Calculated properties

At the PET-OMAD-S (machine-learned potential) level, rhombohedral Y₆WO₁₂ (R3̄, no. 148) shows a volume of 13.3 Å³ per atom. In the lab, Y6WO12 (R-3) shows a volume of 13.48 Å³/atom (diffraction).

At the SevenNet-l3i5 (machine-learned potential) level, rhombohedral ordered HgS₀.₅Te₀.₅ (R3m, no. 160) shows a volume of 31.9 Å³ per atom.

According to PET-OMat-S+D3(BJ) (machine-learned potential), monoclinic HgN₃ (P2₁/c, no. 14) has a volume of 17.0 Å³ per atom.

According to r2SCAN meta-GGA, cubic Cs₂PdF₆ (Fm3̄m, no. 225) has a volume of 20.3 Å³ per atom. When Cs2PdF6 (Fm-3m) is measured, the volume is 20.25 Å³/atom (diffraction).

At the r2SCAN meta-GGA level, V2CrMo3Mn6 (I4mm) shows a volume of 12.3 Å³ per atom.

According to DFT (PBEsol), monoclinic Zr₃Pt₂Si₄ (C2/m, no. 12) has a volume of 16.5 Å³ per atom.

According to PET-MAD-S 1.6 (machine-learned potential), orthorhombic TiRuSi (Pnma, no. 62) (-2% uniaxial strain parallel to [010]) has a volume of 14.3 Å³ per atom. When unstrained TiRuSi (Ima2) is measured, the volume is 14.16 Å³/atom (diffraction).

According to rVV10, K3Ag3SbAs (R3m) (at 1.5 GPa) has a volume of 28.0 Å³ per atom.

At the r2SCAN meta-GGA level, In2HfBr2I4 (C2/m) (-1.5% biaxial strain in the (100) plane) shows a volume of 37.8 Å³ per atom.

At the r2SCAN meta-GGA level, Sr3CaZr4O12 (P-42m) shows a volume of 13.8 Å³ per atom.

According to rVV10, monoclinic C₈H₈I₄ (P2₁/c, no. 14) (+3% uniaxial strain parallel to [010]) has a volume of 15.3 Å³ per atom.

According to TM, trigonal ordered Sc₀.₅In₂.₅BN₄ (P3m1, no. 156) has a volume of 13.2 Å³ per atom.

According to r2SCAN meta-GGA, orthorhombic Co (Cmcm, no. 63) (NSP calculation) has a volume of 10.0 Å³ per atom. Experiment gives Co (Fm-3m) a volume of 11.17 Å³/atom (diffraction).

At the DFT (PBEsol) level, orthorhombic MnPd₃Cu₄ (Immm, no. 71) shows a volume of 12.9 Å³ per atom.

At the PBEsol+D3(BJ) level, rhombohedral ordered GaTe₀.₅S₀.₅ (R3m, no. 160) shows a volume of 24.3 Å³ per atom.

According to GFN1-xTB (tight binding), rhombohedral Si₇Ge₂Sn₅ (R3m, no. 160) (at p = 3 GPa) has a volume of 24.9 Å³ per atom.

According to DFT (PBEsol), orthorhombic MgSc₂O₄ (Cmce, no. 64) has a volume of 11.4 Å³ per atom.

According to DFT-LDA, TiSiGe (Fdd2) (+2% uniaxial strain along [100]) has a volume of 14.5 Å³ per atom.

According to CHGNet 0.3.0 (machine-learned potential), alpha-Sn (Fd3̄m, no. 227) has a volume of 36.9 Å³ per atom. Experiment gives it a volume of 34.19 Å³/atom (diffraction).

At the r2SCAN meta-GGA level, rhombohedral In₃Ga₄P₆As (R3m, no. 160) (+3% (0001) biaxial strain) shows a volume of 24.0 Å³ per atom.

According to r2SCAN meta-GGA, tetragonal BaAgAsS₄ (I4̄, no. 82) has a volume of 30.1 Å³ per atom.

At the MACE-MPA-0 (machine-learned potential) level, USb2 (P4/nmm) shows a volume of 26.8 Å³ per atom. Experiment gives it a volume of 26.59 Å³/atom (diffraction).

At the DFT (PBEsol) level, orthorhombic ordered Ta₀.₅Nb₀.₅W (Pmmm, no. 47) shows a volume of 16.5 Å³ per atom.

According to PET-OMAD-S (machine-learned potential), Ti3WN6 (Cmc21) has a volume of 10.4 Å³ per atom.

At the HSE06 hybrid DFT level, rhombohedral Co₄Ga₃Ge (R3̄m, no. 166) (remark: doubtful) shows a volume of 11.8 Å³ per atom.

At the DFT-LDA level, orthorhombic CdSr₂IrO₅ (Immm, no. 71) shows a volume of 13.9 Å³ per atom.

According to r²SCAN+D3(BJ), Cu2HfTe3 (P21/m) has a volume of 25.5 Å³ per atom. As measured, Cu2HfTe3 (C2/m) has a volume of 24.42 Å³/atom (diffraction).

According to r2SCAN meta-GGA, cubic Nd₃GeN (Pm3̄m, no. 221) has a volume of 23.5 Å³ per atom.

At the r2SCAN meta-GGA level, MgHgSeTe (Pmm2) shows a volume of 31.1 Å³ per atom.

At the r2SCAN meta-GGA level, Eu4La4Sb3As (Amm2) shows a volume of 32.6 Å³ per atom.

At the DFT (PBEsol) level, orthorhombic Mg₃PdAu₅Zn₃ (Imm2, no. 44) (+1.5% uniaxial strain parallel to [100]) shows a volume of 15.9 Å³ per atom.

At the PET-OMAD-S (machine-learned potential) level, hexagonal YPd₂Al (P6₃/mmc, no. 194) (+2% (0001) biaxial strain) shows a volume of 18.7 Å³ per atom.